Task: estimate the PBEsol result for the Sr_La^{×} defect in rhombohedral RuLa2SrO6 (R-3) (30-atom cell) (remark: doubtful).
Answer: computed widest DOS gap near the Fermi level EF 1.754 eV

Q: What does HSE06@PBE give for the V_S^{×} defect (site 6 of 7) in monoclinic Mo3WS7Se (Cm) (24-atom cell)?
A: The computed widest DOS gap near the Fermi level EF is 0.821 eV and the computed ε(lowest unoccupied) − ε(highest occupied) is 0.821 eV.

Q: What does HSE06 give for the O_i^{×} defect in cubic TaAlPb2O6 (Fm-3m) (30-atom cell)?
A: The computed widest DOS gap near the Fermi level EF is 3.579 eV and the computed ε(lowest unoccupied) − ε(highest occupied) is 3.579 eV.

Experiment gives undoped ScNbO4 (monoclinic wolframite-type, P2/c) a band gap of 4.8 eV (powder, UV-vis diffuse reflectance).
Q: What does PBEsol give for the Er_Nb defect in monoclinic wolframite scandium orthoniobate (1 in 4)?
A: The computed widest DOS gap near the Fermi level EF is 2.769 eV and the computed ε(lowest unoccupied) − ε(highest occupied) is 0.093 eV.